Within rev-vdW-DF2, K4H4TeS3 (space group #1) is found to have a hole mass (harmonic mean over directions) of 1.829 m_e.

Within LDA (VWN), NdFe2Si2 (space group #139) is found to have a magnetic moment of 0.56 μB per atom.

Ca2VN3 (space group #15) (lattice parameters set to Ca2NbN3 values) was studied in HSEsol, where its calculated smallest direct gap equals 1.656 eV.

Within vdW-DF-cx, LaGeAl (space group #194) is found to have a volume of 23.3 Å³ per atom. Experimentally, LaGeAl (I41md) has a volume of 23.23 Å³/atom (diffraction).